First-principles data

LDA predicts that AgPS (Pnma, orthorhombic) (3 GPa) has a volume of 18.9 Å³/atom.
r2SCAN gives intermetallic Zr2ZnAgIn2 (P-6m2, hexagonal) a volume of 20.0 Å³/atom.
PET-OMAD-S (machine-learned potential) gives nickel monoboride (Pnma, orthorhombic) a volume of 7.9 Å³/atom. In the lab, NiB (Cmcm) shows a volume of 8.02 Å³/atom (diffraction).
r2SCAN-L gives intermetallic La2Ru2Zn (Immm, orthorhombic) a volume of 21.7 Å³/atom.